Compound	Symmetry	System	Theory	Remark	Result	expt.
CsTlBr2	R-3m, #166	-	r²SCAN	-	unit-cell parameter a 4.947 Å; lattice parameter c 24.17 Å; density 4.833 g/cm³; ⟨d_NN⟩ 3.444 Å	-
Nb3Al5	Pmmm, #47	-	r²SCAN	-	unit-cell parameter a 3.868 Å; cell parameter along the b axis 4.037 Å; lattice parameter c 8.324 Å; density 5.285 g/cm³; ⟨d_NN⟩ 2.759 Å	-
PdP2O6	Pmna, #53	uniaxial strain ∥ [100]: +3%	HSE	-	unit-cell parameter a 12.82 Å; cell parameter along the b axis 4.616 Å; lattice parameter c 4.319 Å; density 3.436 g/cm³; ⟨d_NN⟩ 1.572 Å; shortest O–neighbor distance in the first coordination shell 1.492 Å	PdP2O6 (Pmna): a = 12.472, b = 4.571, c = 4.233 Å (diffraction, on the paper's own axes)
SrZn2N2	P-3m1	-	r²SCAN	-	unit-cell parameter a 3.534 Å; lattice parameter c 6.235 Å; density 6.066 g/cm³; ⟨d_NN⟩ 2.233 Å	-
Rb2AsOF5	I4mm, #107	-	r²SCAN	-	unit-cell parameter a 5.905 Å; lattice parameter c 8.992 Å; density 3.781 g/cm³; ⟨d_NN⟩ 2.037 Å; average distance from Rb to its 12 nearest neighbors 3.054 Å	-
PtNi2Si4	R-3m, #166	at a pressure of 6 GPa	r²SCAN	-	unit-cell parameter a 3.629 Å; lattice parameter c 24.21 Å; density 7.665 g/cm³; ⟨d_NN⟩ 2.314 Å; shortest Pt–neighbor distance in the first coordination shell 2.493 Å; largest Pt–ligand distance in the first coordination shell 2.530 Å	-
FrAuS	Cmcm, #63	-	r²SCAN	-	unit-cell parameter a 7.207 Å; cell parameter along the b axis 8.665 Å; lattice parameter c 6.884 Å; density 6.984 g/cm³; ⟨d_NN⟩ 2.758 Å; average distance from Au to its 2 nearest neighbors 2.321 Å	-
θ-MnN	I4/mmm, #139	-	r²SCAN	-	unit-cell parameter a 2.976 Å; lattice parameter c 4.145 Å; density 6.235 g/cm³; ⟨d_NN⟩ 2.073 Å; shortest N–neighbor distance in the first coordination shell 2.073 Å; largest N–ligand distance in the first coordination shell 2.105 Å	a = 2.994, c = 4.175 Å (synchrotron powder X-ray diffraction)
Cu2SbTe	Amm2, #38	-	GGA-PBEsol	-	unit-cell parameter a 4.342 Å; cell parameter along the b axis 5.134 Å; lattice parameter c 7.279 Å; density 7.706 g/cm³; ⟨d_NN⟩ 2.552 Å	-
AgBr	F-43m, #216	-	HSE	-	unit-cell parameter a 6.298 Å; density 4.994 g/cm³; ⟨d_NN⟩ 2.727 Å; average distance from Ag to its 4 nearest neighbors 2.727 Å	AgBr (face centered cubic, Fm-3m): density 6.47 g/cm³
Na2TaBiO6	R3, #146	(0001) biaxial strain, ε = +0.8%	r²SCAN	-	unit-cell parameter a 5.616 Å; lattice parameter c 13.71 Å; density 7.073 g/cm³; ⟨d_NN⟩ 2.066 Å; shortest Bi–neighbor distance in the first coordination shell 2.091 Å; largest Bi–ligand distance in the first coordination shell 2.092 Å	-
Zr2S3Se	C2/m, #12	-	r2SCAN+D3(BJ)	-	unit-cell parameter a 16.02 Å; cell parameter along the b axis 3.705 Å; lattice parameter c 12.40 Å; density 4.110 g/cm³; ⟨d_NN⟩ 2.571 Å; ∠(a, c) of the conventional cell 128.3 °	-
Ag2CdVTe4	I-42m, #121	uniaxial strain ∥ [001]: -0.5%	r²SCAN	-	unit-cell parameter a 6.354 Å; lattice parameter c 12.62 Å; density 5.796 g/cm³; ⟨d_NN⟩ 2.668 Å; shortest V–neighbor distance in the first coordination shell 2.588 Å; largest V–ligand distance in the first coordination shell 2.588 Å	-
Cs2SrMg2S4	C2/m, #12	(001) biaxial strain, ε = +1.6%	HSE	-	unit-cell parameter a 16.62 Å; cell parameter along the b axis 4.321 Å; lattice parameter c 8.157 Å; density 3.189 g/cm³; ⟨d_NN⟩ 2.749 Å; shortest S–neighbor distance in the first coordination shell 2.392 Å	-
ScSbO4	C2/m	-	r²SCAN	-	unit-cell parameter a 13.05 Å; cell parameter along the b axis 3.918 Å; lattice parameter c 6.744 Å; density 4.656 g/cm³; ⟨d_NN⟩ 1.943 Å; ∠(a, c) of the conventional cell 107.4 °	-
Mg2YSi2	P4/mmm, #123	(001) biaxial strain, ε = +1.6%	r²SCAN	-	unit-cell parameter a 4.239 Å; lattice parameter c 5.759 Å; density 3.107 g/cm³; ⟨d_NN⟩ 2.651 Å; shortest Y–neighbor distance in the first coordination shell 3.208 Å; largest Y–ligand distance in the first coordination shell 3.208 Å	-
L-Mg2NF	-	at a pressure of 10 GPa	r²SCAN	-	unit-cell parameter a 4.099 Å; lattice parameter c 9.549 Å; density 3.380 g/cm³; ⟨d_NN⟩ 2.073 Å; shortest N–neighbor distance in the first coordination shell 2.073 Å; largest N–ligand distance in the first coordination shell 2.074 Å	Mg2NF (tetragonal, I41/amd) at ambient pressure: a = 4.186, c = 10.042 Å (powder X-ray diffraction), density 3.07 g/cm³ (X-ray density, powder X-ray diffraction)
MgLaAg2	R-3m, #166	-	GGA-PBEsol	-	unit-cell parameter a 4.799 Å; lattice parameter c 13.91 Å; density 6.802 g/cm³; ⟨d_NN⟩ 2.913 Å	-
Ga2GeSe	I-42d, #122	at a pressure of 4 GPa	HSE	-	unit-cell parameter a 5.636 Å; lattice parameter c 11.40 Å; density 5.340 g/cm³; ⟨d_NN⟩ 2.420 Å; shortest Se–neighbor distance in the first coordination shell 2.513 Å; largest Se–ligand distance in the first coordination shell 2.513 Å	-
AgHg2GaTe4	I-42m	-1.2% biaxial strain in the (001) plane	r²SCAN	-	unit-cell parameter a 6.386 Å; lattice parameter c 12.86 Å; density 6.897 g/cm³; ⟨d_NN⟩ 2.708 Å; shortest Te–neighbor distance in the first coordination shell 2.642 Å; largest Te–ligand distance in the first coordination shell 2.834 Å	-
YScIn2N4	Pmm2, #25	uniaxial strain ∥ [001]: -2%	r²SCAN	-	unit-cell parameter a 3.339 Å; cell parameter along the b axis 4.757 Å; lattice parameter c 6.418 Å; density 6.832 g/cm³; ⟨d_NN⟩ 2.293 Å; shortest N–neighbor distance in the first coordination shell 2.273 Å	-
Na3LaO3	Pm-3m, #221	-	r²SCAN	-	unit-cell parameter a 4.857 Å; density 3.708 g/cm³; ⟨d_NN⟩ 2.429 Å	-
In2GaN3	P-3m1, #164	-	r²SCAN	-	unit-cell parameter a 3.196 Å; lattice parameter c 7.856 Å; density 8.158 g/cm³; ⟨d_NN⟩ 2.240 Å; shortest In–neighbor distance in the first coordination shell 2.297 Å; largest In–ligand distance in the first coordination shell 2.313 Å	-
RbC2N2Br	C2/m, #12	(001) biaxial strain, ε = -1.5%	GGA-PBEsol	-	unit-cell parameter a 7.784 Å; cell parameter along the b axis 4.562 Å; lattice parameter c 9.626 Å; density 2.158 g/cm³; ⟨d_NN⟩ 1.627 Å; shortest Br–neighbor distance in the first coordination shell 2.097 Å	-
GaAl2BN4	I-4, #82	-	r²SCAN	-	unit-cell parameter a 4.230 Å; lattice parameter c 8.385 Å; density 4.217 g/cm³; ⟨d_NN⟩ 1.730 Å; shortest N–neighbor distance in the first coordination shell 1.627 Å; largest N–ligand distance in the first coordination shell 1.627 Å	-
Cs2KRbCa4Sb4	I4mm, #107	-	r²SCAN	-	unit-cell parameter a 7.654 Å; lattice parameter c 17.23 Å; density 3.414 g/cm³; ⟨d_NN⟩ 3.386 Å; shortest Ca–neighbor distance in the first coordination shell 3.163 Å; largest Ca–ligand distance in the first coordination shell 3.181 Å	-
Zn3CoN	P4/mmm	+1% uniaxial strain along [001]	r²SCAN	-	unit-cell parameter a 4.130 Å; lattice parameter c 3.664 Å; density 7.150 g/cm³; ⟨d_NN⟩ 2.111 Å; shortest Co–neighbor distance in the first coordination shell 1.832 Å; largest Co–ligand distance in the first coordination shell 1.832 Å	-
Ag8CuNi	Cmmm	-	GGA-PBEsol	doubtful: the k-mesh, or the interpolation on it, may be too coarse	unit-cell parameter a 4.003 Å; cell parameter along the b axis 19.36 Å; lattice parameter c 3.993 Å	-
MgP4	P21/c, #14	at a pressure of 2.5 GPa	r²SCAN	-	unit-cell parameter a 5.091 Å; cell parameter along the b axis 5.032 Å; lattice parameter c 7.475 Å; density 2.602 g/cm³; ⟨d_NN⟩ 2.248 Å; shortest Mg–neighbor distance in the first coordination shell 2.586 Å	MgP4 (CdP4 type, P21/c) at ambient pressure: density 2.56 g/cm³ (powder, directly measured density); MgP4 (P21/c): a = 5.144, b = 5.085, c = 7.526 Å (on the paper's own axes)
RuCu8	I4/mmm	at 9 GPa	r²SCAN	-	unit-cell parameter a 7.538 Å; lattice parameter c 3.559 Å; density 10.01 g/cm³; ⟨d_NN⟩ 2.477 Å; shortest Ru–neighbor distance in the first coordination shell 2.533 Å; largest Ru–ligand distance in the first coordination shell 2.538 Å	-
K2SrOsO6	Fm-3m	-	GGA-PBEsol	-	unit-cell parameter a 8.556 Å; density 4.793 g/cm³; ⟨d_NN⟩ 2.151 Å	-
Hf3Zn2In	P4/mmm, #123	uniaxial strain ∥ [001]: +1%	r²SCAN	-	unit-cell parameter a 3.028 Å; lattice parameter c 12.41 Å; density 11.40 g/cm³; ⟨d_NN⟩ 2.895 Å; shortest In–neighbor distance in the first coordination shell 3.028 Å; largest In–ligand distance in the first coordination shell 3.183 Å	-